Simulation summary

[CHGNet 0.3.0 (machine-learned potential)] ordered InSb0.5As0.5 in P-4m2, No. 115: atomic volume = 33 Å³/atom
[r²SCAN+D3(BJ)] Sn3HfSe2S6 in C2/m, No. 12: electron band mass = 0.52 m₀
[PBE] ordered Na0.5Li0.5CrF4 in Immm, No. 71: net magnetization = 0.5 Bohr magnetons per atom
[PBE] HfSnO4 in I41md: calculated band-gap energy = 2.3 eV
[PBE] ordered Zr0.5Ti0.5Si2 (110) surface in F222, No. 22, 4.3 Å slab: average nearest-neighbor distance = 2.479 angstrom, z_max − z_min of the slab's atomic positions = 3.062 angstrom, minimum nearest-neighbour distance = 2.403 angstrom
[PBEsol] WGeSi, (100) film, about 8 Å thick, with Sn for the outermost Ge: DOS near E_F (about ±0.2 eV) = 0.545 states/eV per atom
[HSE06@PBE] orthorhombic BaCl2, neutral Ba vacancy, cell size N_atoms = 24: calculated gap between the highest occupied and lowest unoccupied levels = 3.571 eV
[PBE] InAlSbBi (11-20) surface in R3m, No. 160, 4.6 Å slab: CBM depth below vacuum = 3.7 eV
[PBE] ordered GaP0.5Sb0.5 in R-3m, No. 166: calculated band-gap energy = 0.0 eV
[SCAN] ZnCdMgO3 in C2/m, No. 12 (remark: doubtful: it includes the strain energy of another functional's geometry): formation energy = -1.9 eV per atom
[PBEsol] Hf2V2CN3 in C2/m, (010) surface, 6.1 Å film: E_surf = 2.8 J m-2
[PBE] MnFeTe2 in P-3m1, (11-20) surface, 8.3 Å film (remark: doubtful): DOS near E_F (about ±0.2 eV) = 1.000 states/eV per atom, DOS spin polarization near E_F = -29.40 %
[PBE] HfWN2 in P-3m1, (10-10) surface, 7.6 Å film: work function φ = 3.4 eV
[PBE] epsilon-Ti2N (001) surface in P42/mnm, No. 136, 7.5 Å slab: DOS near E_F (about ±0.2 eV) = 0.929 states/eV per atom
[PW91] WC-type NbN (11-20) surface, 8.8 Å slab: DOS near E_F (about ±0.2 eV) = 0.548 states/eV per atom
[HSE06] Nb2W2MoS10, sheet: calculated widest DOS gap near the Fermi level E_F = 1.312 eV, calculated gap between the highest occupied and lowest unoccupied levels = 0.000 eV
[PBE] NiPdGeSi in Pmn21, No. 31: atomic volume = 14 Å³/atom
[MACE-MPA-0 (machine-learned potential)] ordered Ba0.5Sr0.5Au2O4 in I-4, No. 82: formation energy = -1.2 eV per atom
[PBE] MoW2Ge2Si4 in Imm2, No. 44: formation energy = -0.2 eV per atom
[PBEsol] NbTa2C3 (10-10) surface in P-3m1, No. 164, 10.9 Å slab: DOS near E_F (about ±0.2 eV) = 0.410 states/eV per atom
[PBE] GeSiC (11-20) surface in P3m1, No. 156, 6.6 Å slab: work function φ = 4.3 eV
[PBE] ordered PdGe0.5Si0.5 (100) surface in Pmn21, No. 31, 7.0 Å slab: work function φ = 4.5 eV
[PBEsol] ordered ZnS0.5Te0.5 in P3m1, No. 156, neutral H interstitial defect, cell size N_atoms = 36: maximum host-atom displacement = 0.942 angstrom
[PBE] ordered Mg0.5Cd0.25Zn0.25O in Cm, No. 8, neutral Zn vacancy, 32-atom simulation cell, with respect to the elemental phases: formation energy = 5.5 eV
[PBEsol] Ge2BiSbTe5 in Cm, (010) surface, 12.3 Å film: CBM depth below vacuum = 4.1 eV
[PBEsol] PdAu4 in C2/m, (001) surface, 12.0 Å film: work function φ = 5.2 eV
[HSE06@PBE] 3R-MoS2 in R3m, No. 160, sheet, 2-layer-thick film (remark: doubtful): ionization energy = 5.7 eV [experimental value: MoS2 (2H monolayer, P63/mmc): ionisation energy = 6.02 eV (monolayer, UPS)]
[r2SCAN] ordered Si0.5Ge0.5 (110) surface in Imm2, No. 44, slab thickness 3.4 Å, H-passivated: film thickness t between the outermost non-hydrogen atom centers = 1.191 angstrom, shortest distance between non-H atoms = 2.360 angstrom
[PBEsol] Au2Ti in I4/mmm, No. 139, vanadium-for-Ti substitution, 1 out of 9: a-axis lattice constant = 3.407 angstrom, cell parameter along the c axis = 8.458 angstrom, average distance from the impurity site to the 10 nearest atoms = 2.799 angstrom, volumetric strain based on volume per atom = -0.308 %
[PBE+SOC] ordered In0.25Ga0.25Al0.5N in Pm, No. 6 (remark: doubtful: it includes the strain energy of another functional's geometry): ΔH_mix relative to InAlN2 (Pmn21) and GaAlN2 (Pmn21) = 21.00 meV/atom
[HSE06] nantokite (CuCl), (110) face, 7.5 Å slab: calculated direct band gap = 3.156 eV [experimental value: bulk CuCl (F-43m): band gap = 3.4 eV (direct)]
[PBE] W2MoReSe4S4, sheet (remark: doubtful): DOS near E_F (about ±0.4 eV) = 0.353 states/eV per atom, DOS spin polarization near E_F = 18.76 %